DFT results

1. GaInP2 in P3m1: evGW0@PBEsol theoretical band gap 1.5 eV; vs experiment: GaInP2 (alloy, F-43m): band gap 1.9 eV (295 K)
2. Pb<sub>4</sub>Zn<sub>2</sub>Se<sub>3</sub>Te<sub>3</sub> in #12, at 1.5 GPa: SevenNet-0 (machine-learned potential) volume 28 Å³/atom
3. Hf<sub>4</sub>BP<sub>3</sub> in #221, at 3 GPa: r2SCAN density of states within about 0.2 eV of the Fermi level 0.318 states/eV per atom
4. VRh3 in Pm-3m, +1.6% biaxial strain in the (111) plane: PBEsol density of states within about 0.2 eV of the Fermi level 0.614 states/eV per atom, mean Fermi velocity 4.739 10⁵ m/s, energy relative to the unstrained cell 12.84 meV/atom, mean in-plane stress, positive in tension 9.452 GPa